Simulation summary

When kieserite-type MgH$_2$SeO$_5$ (C2/c) (+3% uniaxial strain along [010]) is calculated with GGA-PBE, the strain energy per atom is 1.688 meV per atom and the longitudinal stress in uniaxial tension (+) or compression (−) is 1.742 GPa. In the lab, AlTaO4 (C2/m) shows a volume of 11.73 Å³/atom (diffraction). When AlTaO$_4$ (I$\bar{4}$m2) is calculated with AM05, the mean atomic volume is 11.6 Å³/atom.